Computed values

K₂Li₂RhO₄ (space group C2/m), Na(Li) center, 25% Na by PBE0 (remark: doubtful) → calculated widest gap in the density of states around EF 2.435 eV
Mg₃Y₃PtSi₂ (space group P-62m), (10-10) face, 12.4 Å film by r²SCAN → density of states N(E) averaged over approximately EF ± 0.2 eV 0.373 states/eV per atom
NbW₅CN₅ (space group Pm) by r2SCAN+SOC (remark: doubtful: it includes the strain energy of another functional's geometry) → formation energy per atom -0.37 eV per atom
Al₈As₃PSb₄ (space group C2) by PBEsol → formation energy per atom -0.27 eV per atom
Sr₃InAlSi₂ (space group Imm2), (100) face, 8.5 Å film by r²SCAN → average distance from each atom to its closest neighbor 2.862 Å, slab thickness d between the centres of the outermost atoms 8.097 Å, smallest interatomic separation 2.374 Å
AgSnBi (space group I4mm), (100) surface, 6.7 Å film by OFR2 → workfunction 4.04 eV
Ba₄ScNb₃O₁₂ (space group Im-3m), Vac(Nb)⁰ center, 40-atom cell, from the pure elements by r²SCAN → defect formation energy 6.09 eV
BaIrPdO₆ (space group P312), Hᵢ⁰ center, 27-atom cell, from the pure elements by PBEsol → defect formation energy -1.18 eV
RhNi₂Al₃ (space group P4/mmm), Ag(Ni) center, 1 in 8 by optB88-vdW (remark: doubtful: it includes the strain energy of another functional's geometry) → substitution energy 1.61 eV
InGa₇Se₆S₂ (space group P3m1), Zn(In) center, 1 in 4 by rVV10 (remark: doubtful: the moment doesn't fit the electron count, so bands are partly filled on this k-mesh) → total spin moment per cell 0.695 Bohr magnetons, maximum site-projected spin moment 0.046 Bohr magnetons
Mn₆B₂Si (space group Immm) by r²SCAN → density of states N(E) averaged over approximately EF ± 0.4 eV 1.023 states/eV per atom
Ca₃PdIn₃Sn₂ (space group P-62m) by SevenNet-l3i5 (machine-learned potential) → volume 26.0 Å^3/atom
Pd₅Au₄Bi (space group P4/mmm), (110) face, 4.7 Å film by r2SCAN+SOC → calculated E_gap 0.00 eV
ZrHf₂Se₃S₃ (space group Cm) by r2SCAN+D3(BJ) → mean interatomic distance between selenium and its 3 nearest neighbouring atoms 2.671 Å, mean interatomic distance between sulfur and its 3 nearest neighbouring atoms 2.543 Å
tin monosulfide (space group P2₁2₁2₁) by HISS → calculated E_gap 1.84 eV; vs experiment: SnS (Pnma): band gap = 1.07 eV
MgYPd₄Sn₂ (space group R-3m), (11-20) face, 9.2 Å film by r²SCAN → average distance from each atom to its closest neighbor 2.740 Å, slab thickness d between the centres of the outermost atoms 7.127 Å, smallest interatomic separation 2.680 Å
Zr₅Ge₃N (space group P6₃/mcm), B(N) center, 1 in 4 by r²SCAN → unit cell dimension a 8.013 Å, c 5.704 Å, ⟨dNN⟩ (dopant site, 6-fold coordination) 2.384 Å, relative change in mean atomic volume 1.217 %
SrRh₂Zn₂ (space group I4/mmm), Zn(Rh)⁰ center (6-fold site), 30-atom cell, from the pure elements by PET-MAD-S 1.6 (machine-learned potential) → defect formation energy -0.07 eV
SrB₂C₂ (space group P4/mbm), (100) face, 13.5 Å film by HSEsol+SOC → ionization energy 4.39 eV
CuAlSSe (space group Cc), P(S) center, 1 in 10 by HSE06 → calculated widest gap in the density of states around EF 2.450 eV, calculated electronic gap between occupied and empty levels 0.000 eV
In₈PAs₃Sb₄ (space group Pmm2), Si(In) center (site 8 of 8), 1 in 16 by r²SCAN (remark: doubtful) → substitution energy 1.40 eV
Hf₃Zr₄CN₆ (space group P1), Vac(N)⁰ center (site 2 of 6), 28-atom cell, from the pure elements by PBEsol → defect formation energy 3.27 eV
SrGa2Te4 (space group Cccm), La substituting for Sr, 16.7% La by AM05 → calculated widest gap in the density of states around EF 0.431 eV, calculated electronic gap between occupied and empty levels 0.000 eV; vs experiment: undoped SrGa2Te4 (I4/mcm): band gap = 0.93 eV (powder, 295 K, diffuse reflectance)
SrCoO₆At (space group P312) by PET-MAD-S 1.6 (machine-learned potential) → C44 42.36 GPa, ν (Hill average) 0.315, isotropic aggregate VP 5.097 km/s, shear sound speed (polycrystalline) 2.651 km/s, Debye temperature from elastic constants 366.4 K